Relaxed structures from a DFT study of interstitial Au in La2O3 (Ia-3)

They can include metastable forms and reference structures, such as a clean host or a free molecule. Learned potentials proposed many of the starting structures, and made any amorphous part.

A periodic cell (AuLa64O96, charge +2, atomic moments summing to 0.9 μB), relaxed in r2SCAN:
161
Lattice="-11.3787 -11.3787 0 -11.3787 0 -11.3787 0 -11.3787 -11.3787" pbc="T T T"
O -12.88 -12.728 -21.707
O -18.502 -18.176 -21.177
O -15.73 -15.329 -21.192
La -13.862 -11.224 -20.008
Au -14.223 -14.224 -19.91
La -14.586 -17.221 -19.814
La -17.264 -14.283 -19.551
La -11.357 -8.52 -19.574
O -15.537 -12.745 -18.81
O -18.596 -15.961 -18.606
O -12.716 -13.118 -18.629
O -9.941 -10.269 -18.642
O -18.247 -21.158 -18.526
O -15.905 -18.72 -18.506
O -21.183 -18.553 -18.219
O -12.963 -9.936 -18.241
O -15.564 -15.716 -18.116
La -11.391 -11.39 -17.051
La -8.557 -8.889 -17.053
La -14.219 -19.62 -17.014
La -17.12 -17.137 -17.021
La -19.943 -14.574 -17.028
La -14.289 -13.985 -16.897
O -15.503 -21.301 -15.896
O -18.71 -18.57 -15.86
O -12.96 -15.623 -15.877
O -9.822 -12.848 -15.924
O -15.486 -9.925 -15.931
O -12.524 -18.64 -15.614
O -18.242 -15.515 -15.584
O -15.95 -12.945 -15.611
O -10.291 -9.845 -15.622
O -12.547 -7.277 -15.588
O -21.302 -15.91 -15.472
O -9.908 -15.915 -15.491
O -12.865 -12.577 -15.498
O -7.183 -10.24 -15.486
O -15.626 -18.267 -15.445
La -17.105 -19.938 -14.526
La -11.364 -14.244 -14.536
La -19.607 -17.076 -14.197
La -13.902 -17.088 -14.205
La -14.558 -11.367 -14.212
La -8.88 -11.389 -14.219
La -3.163 -11.355 -14.239
La -13.89 -5.701 -14.227
La -11.34 -19.885 -13.921
La -17.08 -14.232 -13.887
La -5.699 -14.201 -13.909
La -11.39 -8.538 -13.883
O -12.818 -21.555 -12.999
O -9.883 -18.206 -12.957
O -15.607 -15.906 -12.969
O -18.524 -12.535 -12.971
O -7.158 -12.531 -12.957
O -12.853 -10.209 -12.964
O -21.582 -12.932 -12.859
O -15.902 -9.792 -12.854
O -9.959 -6.819 -12.905
O -12.535 -15.491 -12.835
O -10.229 -12.963 -12.844
O -4.543 -9.803 -12.832
O -6.881 -7.281 -12.822
O -12.497 -4.121 -12.831
O -15.479 -12.838 -12.551
O -4.104 -12.821 -12.568
O -9.806 -9.909 -12.551
O -12.942 -18.523 -12.55
O -18.65 -15.602 -12.538
O -7.242 -15.598 -12.521
O -12.964 -7.144 -12.51
La -14.157 -3.08 -11.544
La -8.507 -19.554 -11.388
La -11.373 -17.064 -11.375
La -14.222 -14.553 -11.378
La -19.881 -13.874 -11.415
La -8.553 -13.898 -11.386
La -17.058 -11.377 -11.383
La -11.395 -11.383 -11.369
La -5.695 -11.388 -11.374
La -14.23 -8.868 -11.371
La -2.849 -8.824 -11.43
La -8.544 -8.217 -11.367
La -11.376 -5.713 -11.365
La -5.692 -5.686 -11.378
O -9.792 -15.603 -10.211
O -12.971 -12.839 -10.212
O -18.643 -9.895 -10.222
O -7.277 -9.93 -10.225
O -4.112 -7.15 -10.234
O -15.482 -7.134 -10.2
O -9.799 -4.221 -10.227
O -10.198 -18.669 -9.916
O -15.906 -15.491 -9.918
O -18.21 -12.957 -9.927
O -6.881 -12.997 -9.905
O -12.544 -9.787 -9.911
O -1.163 -9.726 -9.938
O -10.237 -7.26 -9.904
O -12.838 -15.913 -9.794
O -9.925 -12.533 -9.8
O -15.61 -10.212 -9.795
O -4.224 -10.2 -9.796
O -7.162 -6.855 -9.79
O -9.848 -1.106 -9.837
O -12.909 -4.322 -9.633
La -11.386 -14.225 -8.855
La -17.088 -8.55 -8.869
La -5.696 -8.52 -8.872
La -11.182 -2.782 -8.892
La -8.893 -17.082 -8.53
La -19.553 -11.364 -8.533
La -13.9 -11.38 -8.522
La -8.223 -11.372 -8.545
La -8.845 -5.699 -8.526
La -3.168 -5.693 -8.54
La -11.375 -8.551 -8.197
La -5.679 -2.848 -8.211
O -15.607 -12.539 -7.269
O -9.908 -10.217 -7.28
O -12.845 -6.869 -7.272
O -1.458 -6.86 -7.266
O -7.142 -4.539 -7.268
O -6.833 -9.811 -7.166
O -4.527 -7.286 -7.154
O -10.185 -4.072 -7.164
O -10.236 -15.492 -7.136
O -12.539 -12.96 -7.146
O -4.096 -4.234 -6.851
O -7.272 -1.467 -6.855
O -7.271 -12.848 -6.841
O -12.959 -9.919 -6.831
O -9.793 -7.14 -6.847
La -14.223 -13.896 -5.685
La -11.379 -11.382 -5.688
La -5.695 -11.354 -5.702
La -8.527 -8.852 -5.705
La -2.843 -8.202 -5.692
La -11.371 -5.679 -5.697
La -5.677 -5.689 -5.694
La -0.012 -5.691 -5.679
La -8.511 -3.17 -5.682
La -5.694 -0.005 -5.689
O -9.797 -12.846 -4.529
O -7.266 -7.161 -4.514
O -1.589 -4.231 -4.509
O -7.112 -10.249 -4.163
O -10.189 -9.787 -4.248
O -6.836 -4.104 -4.222
O -4.53 -1.575 -4.229
O -12.838 -12.54 -4.096
O -4.217 -6.86 -4.098
La -11.366 -14.212 -3.176
La -5.681 -8.53 -3.181
La -8.842 -11.371 -2.871
La -8.187 -5.677 -2.846
O -4.201 -4.488 -1.565
O -6.774 -7.219 -1.441
O -9.733 -9.874 -1.207
La -11.322 -11.307 -0.046
La -5.673 -5.676 -0.012

A periodic cell (AuLa64O96, charge +4, atomic moments summing to 0.9 μB), relaxed in r2SCAN:
161
Lattice="-11.3787 -11.3787 0 -11.3787 0 -11.3787 0 -11.3787 -11.3787" pbc="T T T"
O -12.959 -12.767 -21.571
O -18.51 -18.172 -21.194
O -15.594 -15.171 -21.125
La -13.896 -11.15 -19.971
La -14.553 -17.298 -19.855
Au -14.224 -14.224 -19.914
La -17.352 -14.288 -19.608
La -11.35 -8.515 -19.568
O -15.476 -12.883 -18.976
O -12.853 -13.276 -18.703
O -18.58 -15.978 -18.607
O -9.935 -10.273 -18.633
O -18.24 -21.153 -18.539
O -15.889 -18.695 -18.52
O -15.486 -15.678 -18.256
O -21.186 -18.557 -18.218
O -12.959 -9.947 -18.211
La -8.535 -8.881 -17.073
La -14.205 -19.626 -17.018
La -17.106 -17.133 -17.021
La -19.945 -14.58 -17.026
La -11.347 -11.343 -17.007
La -14.288 -13.991 -16.829
O -15.496 -21.293 -15.903
O -18.653 -18.533 -15.922
O -12.978 -15.625 -15.876
O -9.817 -12.835 -15.921
O -15.508 -9.925 -15.947
O -12.523 -18.641 -15.615
O -18.209 -15.512 -15.602
O -15.964 -12.94 -15.625
O -10.279 -9.833 -15.626
O -12.547 -7.277 -15.582
O -15.616 -18.247 -15.471
O -21.286 -15.913 -15.478
O -9.916 -15.911 -15.489
O -12.868 -12.582 -15.532
O -7.176 -10.212 -15.492
La -17.085 -19.933 -14.534
La -11.354 -14.242 -14.531
La -3.163 -11.351 -14.256
La -19.579 -17.063 -14.209
La -13.902 -17.089 -14.191
La -14.566 -11.352 -14.215
La -8.858 -11.379 -14.212
La -13.882 -5.718 -14.23
La -11.364 -19.889 -13.915
La -17.079 -14.226 -13.876
La -5.711 -14.2 -13.922
La -11.389 -8.542 -13.882
O -12.831 -21.574 -12.975
O -9.891 -18.233 -12.957
O -15.608 -15.9 -12.972
O -18.538 -12.533 -12.969
O -7.151 -12.534 -12.965
O -12.854 -10.21 -12.982
O -10.229 -12.954 -12.857
O -15.902 -9.792 -12.864
O -9.942 -6.808 -12.92
O -12.528 -15.49 -12.838
O -21.615 -12.931 -12.846
O -4.545 -9.801 -12.833
O -6.876 -7.274 -12.845
O -12.484 -4.127 -12.821
O -15.477 -12.83 -12.564
O -4.089 -12.818 -12.574
O -9.799 -9.903 -12.559
O -12.951 -18.529 -12.544
O -18.66 -15.595 -12.546
O -7.249 -15.61 -12.532
O -12.94 -7.143 -12.5
La -14.159 -3.075 -11.618
La -8.532 -19.564 -11.375
La -17.064 -17.06 -11.377
La -11.379 -17.061 -11.374
La -14.216 -14.548 -11.377
La -19.88 -13.867 -11.422
La -8.577 -13.905 -11.404
La -17.055 -11.378 -11.383
La -11.394 -11.383 -11.374
La -5.703 -11.38 -11.382
La -14.225 -8.878 -11.383
La -2.864 -8.816 -11.427
La -8.525 -8.221 -11.377
La -11.319 -5.74 -11.409
O -9.791 -15.607 -10.209
O -12.97 -12.835 -10.215
O -18.64 -9.889 -10.228
O -7.276 -9.928 -10.225
O -15.489 -7.122 -10.237
O -4.119 -7.147 -10.23
O -9.818 -4.216 -10.204
O -10.206 -18.672 -9.908
O -15.903 -15.488 -9.923
O -18.219 -12.957 -9.933
O -6.901 -13 -9.931
O -12.547 -9.786 -9.921
O -1.181 -9.751 -9.926
O -10.225 -7.26 -9.918
O -12.836 -15.911 -9.795
O -9.928 -12.531 -9.809
O -15.612 -10.201 -9.8
O -4.239 -10.191 -9.777
O -7.163 -6.851 -9.799
O -9.865 -1.088 -9.841
O -12.971 -4.185 -9.473
La -11.388 -14.221 -8.855
La -17.096 -8.553 -8.878
La -5.707 -8.502 -8.861
La -11.096 -2.778 -8.843
La -8.241 -11.356 -8.556
La -8.901 -17.085 -8.528
La -19.544 -11.361 -8.539
La -13.901 -11.383 -8.524
La -8.829 -5.714 -8.518
La -3.166 -5.689 -8.54
La -11.367 -8.567 -8.211
La -5.677 -2.852 -8.214
O -15.607 -12.54 -7.272
O -9.909 -10.218 -7.274
O -12.832 -6.877 -7.293
O -1.455 -6.869 -7.266
O -7.14 -4.54 -7.264
O -6.846 -9.809 -7.154
O -10.226 -15.492 -7.135
O -12.539 -12.961 -7.145
O -4.524 -7.286 -7.147
O -10.167 -4.068 -7.143
O -7.252 -12.852 -6.868
O -4.096 -4.235 -6.851
O -7.273 -1.462 -6.861
O -12.952 -9.92 -6.837
O -9.795 -7.141 -6.849
La -14.224 -13.901 -5.689
La -17.064 -11.385 -5.697
La -11.384 -11.385 -5.692
La -5.749 -11.328 -5.661
La -8.547 -8.846 -5.695
La -2.845 -8.192 -5.685
La -11.365 -5.686 -5.692
La -5.678 -5.686 -5.695
La -0.013 -5.691 -5.683
La -8.491 -3.163 -5.672
O -9.785 -12.851 -4.524
O -7.271 -7.165 -4.511
O -1.589 -4.239 -4.5
O -7.127 -10.258 -4.153
O -10.195 -9.793 -4.225
O -6.838 -4.111 -4.216
O -4.535 -1.574 -4.232
O -12.836 -12.546 -4.094
O -4.216 -6.858 -4.086
La -11.366 -14.22 -3.189
La -5.681 -8.527 -3.185
La -8.865 -11.381 -2.862
La -8.211 -5.685 -2.86
O -4.2 -4.482 -1.538
O -6.791 -7.233 -1.444
O -9.795 -9.911 -1.149
La -5.72 -5.723 -0.064
La -11.34 -11.311 -0.047

A periodic cell (AuLa64O96, charge +5), relaxed in r2SCAN:
161
Lattice="-11.3787 -11.3787 0 -11.3787 0 -11.3787 0 -11.3787 -11.3787" pbc="T T T"
O -13.316 -12.96 -21.264
O -18.517 -18.18 -21.206
O -15.575 -15.133 -21.175
Au -14.224 -14.223 -19.913
La -11.342 -8.517 -19.56
O -15.486 -12.872 -19.002
O -12.872 -13.312 -18.652
O -18.522 -15.98 -18.623
O -15.133 -15.485 -18.561
O -9.928 -10.268 -18.62
O -18.236 -21.145 -18.545
O -15.866 -18.618 -18.546
O -21.177 -18.56 -18.224
O -12.934 -9.924 -18.156
La -8.525 -8.877 -17.072
La -14.199 -19.622 -17.032
La -17.115 -17.152 -17.013
La -19.93 -14.577 -17.03
La -11.325 -11.333 -16.984
La -14.264 -13.97 -16.766
O -15.518 -9.93 -15.956
O -15.494 -21.281 -15.914
O -18.622 -18.517 -15.948
O -12.992 -15.635 -15.854
O -9.807 -12.836 -15.907
O -12.532 -18.65 -15.612
O -18.181 -15.517 -15.615
O -15.979 -12.937 -15.613
O -10.261 -9.827 -15.619
O -12.535 -7.269 -15.576
O -15.612 -18.23 -15.495
O -21.267 -15.913 -15.487
O -9.924 -15.915 -15.486
O -12.858 -12.581 -15.517
O -7.167 -10.2 -15.489
La -17.073 -19.931 -14.534
La -11.343 -14.249 -14.513
La -3.162 -11.348 -14.273
La -19.572 -17.065 -14.209
La -13.906 -17.096 -14.172
La -8.845 -11.374 -14.206
La -14.576 -11.344 -14.205
La -13.871 -5.726 -14.241
La -11.376 -19.892 -13.91
La -17.088 -14.222 -13.861
La -5.723 -14.196 -13.936
La -11.384 -8.545 -13.88
O -9.9 -18.245 -12.959
O -15.612 -15.896 -12.972
O -18.558 -12.534 -12.958
O -7.143 -12.53 -12.962
O -12.854 -10.211 -12.99
O -12.836 -21.593 -12.948
O -10.225 -12.953 -12.855
O -15.912 -9.801 -12.869
O -6.869 -7.27 -12.854
O -9.931 -6.809 -12.929
O -12.525 -15.498 -12.829
O -21.645 -12.929 -12.828
O -4.538 -9.796 -12.832
O -12.466 -4.134 -12.833
O -15.488 -12.827 -12.559
O -4.075 -12.812 -12.593
O -9.798 -9.902 -12.558
O -12.954 -18.542 -12.53
O -18.679 -15.592 -12.545
O -7.259 -15.611 -12.543
O -12.931 -7.141 -12.491
La -8.543 -19.571 -11.375
La -17.063 -17.052 -11.373
La -11.38 -17.064 -11.365
La -14.215 -14.543 -11.371
La -19.895 -13.87 -11.414
La -8.584 -13.906 -11.41
La -17.066 -11.381 -11.377
La -11.395 -11.385 -11.373
La -5.695 -11.374 -11.384
La -14.225 -8.895 -11.398
La -2.872 -8.823 -11.412
La -8.518 -8.224 -11.383
La -11.296 -5.743 -11.425
O -15.511 -7.144 -10.29
O -9.781 -15.614 -10.206
O -12.965 -12.835 -10.213
O -18.646 -9.888 -10.223
O -7.274 -9.926 -10.228
O -4.122 -7.142 -10.228
O -9.829 -4.21 -10.177
O -10.209 -18.682 -9.904
O -15.903 -15.483 -9.922
O -18.249 -12.958 -9.931
O -6.905 -12.994 -9.945
O -12.551 -9.785 -9.922
O -1.204 -9.828 -9.898
O -10.218 -7.262 -9.922
O -12.833 -15.908 -9.791
O -9.928 -12.531 -9.81
O -15.621 -10.199 -9.799
O -4.259 -10.164 -9.764
O -7.166 -6.843 -9.804
O -9.925 -1.089 -9.822
O -12.962 -4.195 -9.446
La -11.383 -14.22 -8.851
La -17.102 -8.552 -8.887
La -5.722 -8.484 -8.851
La -11.077 -2.803 -8.788
La -8.246 -11.346 -8.561
La -14.476 -5.992 -8.575
La -8.892 -17.09 -8.532
La -19.552 -11.359 -8.537
La -13.904 -11.386 -8.525
La -2.592 -11.074 -8.491
La -8.825 -5.725 -8.51
La -3.162 -5.687 -8.537
La -5.992 -14.267 -8.279
La -11.35 -8.585 -8.217
La -5.682 -2.854 -8.215
O -15.611 -12.545 -7.275
O -9.905 -10.227 -7.266
O -12.812 -6.903 -7.302
O -1.446 -6.873 -7.265
O -7.141 -4.543 -7.26
O -10.195 -15.492 -7.136
O -12.539 -12.966 -7.142
O -6.853 -9.809 -7.146
O -4.518 -7.288 -7.143
O -10.165 -4.077 -7.123
O -7.241 -12.86 -6.893
O -7.282 -1.456 -6.863
O -12.948 -9.926 -6.836
O -9.796 -7.144 -6.843
O -4.101 -4.237 -6.85
La -14.227 -13.906 -5.693
La -17.063 -11.384 -5.706
La -11.383 -11.391 -5.691
La -8.555 -8.847 -5.687
La -2.843 -8.177 -5.667
La -11.372 -5.697 -5.682
La -5.676 -5.688 -5.694
La 0 -5.69 -5.689
La -8.483 -3.162 -5.662
La -5.775 -11.328 -5.642
O -9.767 -12.854 -4.52
O -7.272 -7.168 -4.511
O -1.577 -4.243 -4.506
O -10.201 -9.797 -4.211
O -6.842 -4.114 -4.216
O -4.539 -1.569 -4.239
O -12.833 -12.55 -4.091
O -7.14 -10.26 -4.139
O -4.215 -6.86 -4.076
La -11.357 -14.226 -3.202
La -5.686 -8.526 -3.185
La -8.875 -11.382 -2.854
La -8.221 -5.692 -2.866
O -4.209 -4.486 -1.552
O -6.808 -7.24 -1.45
O -9.827 -9.929 -1.119
La -2.802 -3.099 -0.304
La -11.332 -11.293 -0.052
La -5.742 -5.736 -0.086

A periodic cell (AuLa32O48, charge +3), relaxed in r2SCAN with forces of up to 0.16 eV/Å left:
81
Lattice="0 0 -11.3787 0 11.3787 0 11.3787 0 0" pbc="T T T"
La 8.472 2.597 -11.362
La 2.891 3.212 -11.374
La 5.688 5.712 -11.369
La 5.702 0.007 -11.335
La 11.364 5.672 -11.329
La 2.874 8.83 -11.343
La 0.068 11.362 -11.342
O 9.803 9.938 -10.274
O 4.138 1.497 -10.233
O 7.305 4.233 -10.221
O 1.577 7.151 -10.221
O 10.197 1.601 -10.045
O 1.198 4.133 -9.923
O 6.842 7.299 -9.902
O 4.535 9.811 -9.899
O 7.146 1.212 -9.79
O 4.249 4.562 -9.773
O 9.899 6.84 -9.791
O 1.43 10.268 -9.734
La 11.363 8.481 -8.924
La 5.688 2.888 -8.836
La 3.241 0.041 -8.597
La 8.785 11.367 -8.632
La 2.535 5.705 -8.529
La 8.196 5.718 -8.519
La 11.346 2.956 -8.31
La 5.681 8.542 -8.208
O 1.52 1.306 -7.464
O 9.906 4.54 -7.291
O 7.126 10.217 -7.299
O 4.193 6.9 -7.21
O 1.18 7.328 -7.165
O 10.135 9.716 -7.217
O 4.496 1.654 -7.138
O 6.883 4.114 -7.143
O 9.857 1.404 -6.948
O 1.574 4.244 -6.861
O 7.282 7.189 -6.818
O 4.011 9.963 -6.814
La 0.147 11.305 -6.366
La 5.67 0.029 -5.741
La 2.858 2.549 -5.712
La 8.562 3.144 -5.701
La 5.708 5.678 -5.691
La 11.366 5.724 -5.741
La 2.869 8.184 -5.722
La 8.491 8.822 -5.678
O 7.232 1.471 -4.575
O 4.099 4.214 -4.56
O 9.803 7.156 -4.501
O 1.127 10.175 -4.446
O 10.254 4.138 -4.253
O 4.527 7.286 -4.25
O 6.819 9.804 -4.26
O 4.211 1.182 -4.114
O 1.089 1.504 -4.138
O 7.168 4.509 -4.137
O 1.509 6.841 -4.149
O 9.802 9.97 -3.569
Au 11.179 0.031 -3.481
La 5.683 2.88 -3.194
La 0.056 8.289 -3.012
La 3.223 5.706 -2.854
La 8.82 5.678 -2.86
La 7.959 11.375 -2.831
La 2.7 0.042 -2.71
La 0.067 3.059 -2.526
La 5.693 8.499 -2.519
O 10.082 1.044 -2.102
O 1.496 4.635 -1.566
O 7.146 6.845 -1.588
O 4.552 4.129 -1.475
O 4.274 10.209 -1.548
O 6.854 1.613 -1.447
O 10.198 7.18 -1.417
O 1.239 9.783 -1.43
O 1.654 1.477 -1.155
O 9.804 4.176 -1.194
O 4.115 7.17 -1.162
O 7.213 9.907 -1.124
La 8.519 8.208 -0.017

A periodic cell (AuLa32O48, charge +1), relaxed in r2SCAN with forces of up to 0.16 eV/Å left:
81
Lattice="0 0 -11.3787 0 11.3787 0 11.3787 0 0" pbc="T T T"
La 0.017 5.686 -11.363
La 2.814 8.833 -11.371
La 11.354 11.353 -11.371
O 4.094 1.456 -10.253
O 7.251 4.216 -10.269
O 1.601 7.123 -10.173
O 9.774 9.902 -10.205
O 10.195 1.566 -9.914
O 1.162 4.097 -9.894
O 6.841 7.274 -9.935
O 4.496 9.788 -9.925
O 7.146 1.131 -9.835
O 4.218 4.522 -9.835
O 9.916 6.839 -9.798
O 1.439 10.198 -9.789
La 5.688 2.817 -9.056
La 11.37 8.513 -8.856
La 8.216 5.701 -8.581
La 3.129 11.353 -8.559
La 2.545 5.651 -8.489
La 8.832 11.364 -8.532
La 11.329 2.844 -8.222
La 5.67 8.552 -8.24
O 1.399 1.131 -7.265
O 9.894 4.527 -7.274
O 7.111 10.23 -7.261
O 4.432 1.518 -7.192
O 6.939 4.154 -7.211
O 4.27 6.86 -7.22
O 1.159 7.248 -7.154
O 10.193 9.771 -7.155
O 7.319 7.2 -6.896
O 4.063 9.908 -6.871
O 9.761 1.451 -6.843
O 1.524 4.194 -6.824
Au 5.338 3.22 -6.164
La 8.582 3.164 -5.65
La 11.345 5.7 -5.691
La 2.8 8.212 -5.699
La 8.535 8.877 -5.686
La 11.315 11.323 -5.687
La 2.592 2.43 -5.639
La 5.815 5.975 -5.565
La 5.635 11.315 -5.647
O 4.117 4.208 -4.593
O 7.244 1.448 -4.523
O 9.758 7.146 -4.519
O 1.551 9.9 -4.525
O 1.036 1.52 -4.182
O 10.231 4.093 -4.214
O 4.489 7.329 -4.195
O 6.815 9.762 -4.224
O 4.155 1.14 -4.071
O 7.168 4.544 -4.056
O 1.444 6.835 -4.103
O 9.886 10.2 -4.092
La 11.359 8.513 -3.162
La 5.679 2.82 -3.113
La 3.149 5.681 -2.856
La 8.866 5.684 -2.815
La 2.476 11.346 -2.813
La 8.191 11.364 -2.837
La 11.348 2.837 -2.476
La 5.668 8.546 -2.475
O 9.892 1.141 -1.58
O 1.46 4.53 -1.592
O 7.137 6.857 -1.593
O 4.197 10.201 -1.571
O 6.834 1.569 -1.461
O 4.5 4.109 -1.483
O 10.22 7.264 -1.443
O 1.134 9.762 -1.446
O 4.054 7.131 -1.182
O 7.264 9.912 -1.16
O 1.554 1.45 -1.143
O 9.799 4.217 -1.132
La 8.542 2.492 -0.019
La 2.807 3.176 -0.016
La 5.666 5.711 -0.027
La 8.533 8.203 -0.006
La 5.667 11.347 -0.019

A periodic cell (AuLa32O48, charge +1), relaxed in r2SCAN with forces of up to 0.20 eV/Å left:
81
Lattice="0 0 -11.3787 0 11.3787 0 11.3787 0 0" pbc="T T T"
La 5.706 0.047 -11.358
O 1.564 7.188 -10.294
O 4.126 1.505 -10.199
O 7.272 4.236 -10.205
O 9.796 9.935 -10.234
O 1.149 4.096 -9.966
O 10.202 1.595 -9.942
O 6.863 7.289 -9.945
O 4.558 9.81 -9.922
O 7.132 1.231 -9.765
O 4.212 4.554 -9.838
O 9.936 6.87 -9.823
O 1.475 10.237 -9.821
La 0.007 8.564 -8.886
La 5.67 2.928 -8.799
La 2.425 5.692 -8.703
La 8.85 0.024 -8.571
La 8.26 5.689 -8.588
La 3.198 11.375 -8.568
La 5.709 8.552 -8.252
La 11.368 2.833 -8.236
O 1.445 1.111 -7.314
O 9.937 4.521 -7.293
O 4.223 6.785 -7.329
O 7.147 10.222 -7.324
O 4.542 1.554 -7.164
O 1.174 7.296 -7.181
O 10.236 9.83 -7.186
O 6.907 4.251 -7.05
O 7.425 7.26 -6.953
O 9.784 1.465 -6.872
O 1.548 4.178 -6.898
O 4.121 9.886 -6.884
Au 3.685 5.254 -6.045
La 2.789 2.33 -5.719
La 8.574 3.15 -5.691
La 0.005 5.699 -5.721
La 2.843 8.258 -5.688
La 8.607 8.947 -5.711
La 5.707 11.358 -5.708
La 11.368 11.372 -5.71
La 6.274 5.991 -5.467
O 9.741 7.14 -4.561
O 1.592 9.915 -4.551
O 7.276 1.454 -4.54
O 3.877 4.066 -4.403
O 1.127 1.532 -4.225
O 10.251 4.107 -4.241
O 4.609 7.332 -4.21
O 6.885 9.785 -4.242
O 4.23 1.099 -4.125
O 1.469 6.876 -4.111
O 9.938 10.237 -4.108
O 7.209 4.482 -4.007
La 5.681 2.797 -3.176
La 0.001 8.543 -3.185
La 8.22 0.012 -2.843
La 3.159 5.748 -2.781
La 8.926 5.69 -2.802
La 2.514 11.364 -2.838
La 0.022 2.845 -2.528
La 5.704 8.589 -2.487
O 9.919 1.18 -1.598
O 1.474 4.553 -1.597
O 7.17 6.87 -1.62
O 4.234 10.262 -1.561
O 6.837 1.602 -1.484
O 4.541 4.121 -1.492
O 10.231 7.289 -1.478
O 1.157 9.795 -1.487
O 1.596 1.467 -1.173
O 9.809 4.224 -1.15
O 4.118 7.181 -1.135
O 7.292 9.956 -1.149
La 11.374 0.013 -0.017
La 8.519 2.524 -0.007
La 2.869 3.166 -0.032
La 5.714 5.693 -0.025
La 11.372 5.701 -0.035
La 8.543 8.233 -0.016
La 2.851 8.904 -0.016

A periodic cell (AuLa32O48, charge -1), relaxed in r2SCAN with forces of up to 0.15 eV/Å left:
81
Lattice="0 0 -11.3787 0 11.3787 0 11.3787 0 0" pbc="T T T"
La 8.553 2.534 -11.376
La 8.544 8.252 -11.375
La 0.06 0.071 -11.309
O 4.392 1.597 -10.623
O 7.285 4.24 -10.234
O 1.598 7.209 -10.213
O 9.813 9.967 -10.21
O 10.204 1.609 -9.868
O 4.235 4.744 -9.91
O 6.859 7.304 -9.926
O 4.551 9.767 -9.896
O 7.194 1.173 -9.769
O 0.8 4.369 -9.832
O 9.893 6.918 -9.787
O 1.498 10.215 -9.764
La 5.678 2.851 -8.929
La 11.37 8.561 -8.852
Au 2.61 2.603 -8.77
La 8.189 5.709 -8.554
La 8.852 0 -8.505
La 2.451 5.693 -8.535
La 3.222 11.232 -8.455
La 5.695 8.486 -8.19
La 11.232 2.915 -8.145
O 4.189 6.83 -7.262
O 7.155 10.176 -7.275
O 6.815 4.121 -7.185
O 9.836 4.584 -7.236
O 4.729 1.459 -7.147
O 1.137 7.296 -7.147
O 10.201 9.789 -7.125
O 1.545 0.809 -7.003
O 9.749 1.482 -6.819
O 7.265 7.137 -6.847
O 4.138 9.844 -6.792
O 1.461 4.25 -6.662
La 2.836 2.453 -5.699
La 8.472 3.197 -5.684
La 5.657 5.665 -5.715
La 11.341 5.718 -5.652
La 2.812 8.2 -5.671
La 8.538 8.842 -5.678
La 5.724 11.354 -5.667
La 11.341 11.374 -5.61
O 4.103 4.195 -4.559
O 7.293 1.459 -4.511
O 9.765 7.168 -4.486
O 1.585 9.91 -4.46
O 4.523 7.278 -4.25
O 1.162 1.61 -4.179
O 10.165 4.105 -4.222
O 6.892 9.776 -4.218
O 4.226 1.158 -4.09
O 7.123 4.533 -4.108
O 1.447 6.872 -4.082
O 9.907 10.173 -4.047
La 5.7 2.83 -3.17
La 11.377 8.551 -3.128
La 3.187 5.704 -2.896
La 2.526 0.013 -2.812
La 8.246 0.006 -2.828
La 8.829 5.706 -2.84
La 11.367 2.875 -2.525
La 5.695 8.546 -2.543
O 9.958 1.17 -1.552
O 1.462 4.569 -1.635
O 7.155 6.902 -1.61
O 4.25 10.213 -1.597
O 6.92 1.594 -1.481
O 4.571 4.161 -1.543
O 10.162 7.334 -1.471
O 1.163 9.829 -1.416
O 1.593 1.513 -1.165
O 9.772 4.258 -1.175
O 4.091 7.174 -1.206
O 7.325 9.913 -1.21
La 2.902 3.241 -0.141
La 5.702 5.732 -0.036
La 11.364 5.771 -0.023
La 2.867 8.87 -0.001
La 5.762 11.36 -0.007

A periodic cell (AuLa32O48, charge -3, atomic moments summing to 0.9 μB), relaxed in r2SCAN with forces of up to 0.29 eV/Å left:
81
Lattice="0 0 -11.3787 0 11.3787 0 11.3787 0 0" pbc="T T T"
La 0.003 0.013 -11.366
La 8.605 2.65 -11.359
La 2.889 8.848 -11.319
O 4.131 1.529 -10.199
O 1.61 7.14 -10.165
O 9.783 9.944 -10.215
O 7.314 4.287 -10.142
O 6.934 7.317 -9.969
O 10.293 1.587 -9.894
O 1.217 4.109 -9.935
O 4.602 9.872 -9.936
O 7.165 1.224 -9.765
O 4.269 4.554 -9.807
O 9.969 6.876 -9.83
O 1.478 10.227 -9.753
La 5.714 2.886 -8.857
La 0.017 8.543 -8.849
La 8.85 0.037 -8.569
La 3.205 0.053 -8.566
La 8.274 5.739 -8.564
La 2.575 5.712 -8.524
La 5.723 8.56 -8.301
La 0.073 2.859 -8.234
O 1.499 1.201 -7.262
O 10.022 4.576 -7.331
O 4.267 6.906 -7.329
O 7.153 10.221 -7.281
O 6.91 4.124 -7.206
O 1.157 7.276 -7.173
O 10.217 9.842 -7.197
O 4.53 1.595 -7.06
O 4.125 9.916 -7.061
O 9.81 1.512 -6.931
O 7.314 7.177 -6.928
O 1.686 4.216 -6.807
La 5.713 5.72 -5.783
La 11.329 0.039 -5.718
La 8.606 3.232 -5.74
La 0.082 5.72 -5.693
La 8.582 8.839 -5.73
La 5.643 11.177 -5.658
La 2.904 2.549 -5.644
La 2.981 8.353 -5.59
O 1.315 9.828 -4.667
O 9.835 7.131 -4.563
O 7.442 1.613 -4.518
O 4.235 4.206 -4.544
O 7.332 4.761 -4.316
O 7.041 9.721 -4.3
O 1.216 1.522 -4.241
O 10.324 4.093 -4.239
O 4.62 7.137 -4.246
O 4.092 9.942 -4.243
O 1.503 6.863 -4.09
O 9.907 10.248 -4.115
La 11.311 8.497 -3.223
Au 4.882 0.824 -3.042
La 6.092 3.289 -2.976
La 8.182 0.084 -2.864
La 3.235 5.709 -2.876
La 2.335 11.097 -2.887
La 8.884 5.698 -2.782
La 5.536 8.761 -2.669
La 0.071 2.822 -2.514
O 9.986 1.172 -1.591
O 1.527 4.53 -1.603
O 7.198 6.989 -1.649
O 10.23 7.269 -1.465
O 4.542 4.216 -1.446
O 1.075 9.689 -1.43
O 4.047 10.195 -1.357
O 7.081 1.767 -1.35
O 4.095 7.19 -1.213
O 1.554 1.439 -1.101
O 9.969 4.253 -1.141
O 7.27 10.009 -1.14
La 5.684 0.106 -0.093
La 2.906 3.167 -0.067
La 5.794 5.742 -0.096
La 8.526 8.274 -0.072
La 0.079 5.726 -0.013
